Calculated properties

crystal & space group & case & experiment & functional & E_vac − EF [eV] \\
\hline
AlNb4Te4Se4 & F-43m & (311) surface, ending in Nb over Se, Se (out of TeSe2) and Nb & - & r²SCAN+rVV10 & 4.35 \\
(100)-oriented VRhAs surface & Pnma, no. 62 & terminated by V over Rh & - & r2SCAN meta-GGA & 3.94 \\
La4IrPtAu2 & P2/m & (001) surface, ending in 2 Au over 2 La & - & r2SCAN meta-GGA & 4.15 \\
(11-21)-oriented FeCoAs surface & P-62m, no. 189 & terminated by CoAs over Fe & - & r2SCAN meta-GGA & 4.65 \\
(10-10)-oriented Y3Mg3IrPd2 surface & P-62m, no. 189 & terminated by Y over Pd & - & r2SCAN meta-GGA & 3.04 \\
CoSi2 (cobalt disilicide) & Cmce, no. 64 & (001) slab, terminated by half a layer of Si over Si & CoSi2 (Fm-3m): work function 4.77 eV (photoemission in ultrahigh vacuum) & r2SCAN meta-GGA & 4.72 \\
(20-1)-oriented Ti3Te4 surface & C2/m, no. 12 & terminated by Te over Te and Ti & - & r²SCAN+rVV10 & 4.43 \\
(10-11)-oriented MgRu2O6 surface & P321, no. 150 & terminated by RuO3 over 3 O & - & r2SCAN meta-GGA & 6.32 \\
Ti3Cu4 & I4/mmm & (001) surface, ending in Cu over Ti & - & r2SCAN meta-GGA & 4.67 \\
(100)-oriented Cr4As3 surface & Cm, no. 8 & terminated by Cr over As, Cr and As & - & r2SCAN meta-GGA & 4.13 \\
(0001)-oriented Mg3Ta6O11 surface & P-3m1, no. 164 & terminated by Mg over Mg and 3 O & - & r2SCAN meta-GGA & 3.69 \\
(110)-oriented AgCu2MnSe4 surface & I-42m, no. 121 & terminated by AgMnSe2 over Se & - & r2SCAN meta-GGA & 5.83 \\
(100)-oriented LaPtO3 surface & Pbcm, no. 57 & terminated by LaO2 over O & - & r2SCAN meta-GGA & 4.67 \\
(010)-oriented YNiAl4 surface & Cmcm, no. 63 & terminated by Al over Y & - & r2SCAN meta-GGA & 4.28 \\
(100)-oriented Y2Cr2C3 surface & C2/m, no. 12 & terminated by C over Y & - & r2SCAN meta-GGA & 4.30 \\
(110)-oriented Ti3NiAl2N surface & Fd-3m, no. 227 & terminated by Al over 2 Ti & - & r2SCAN meta-GGA & 3.74 \\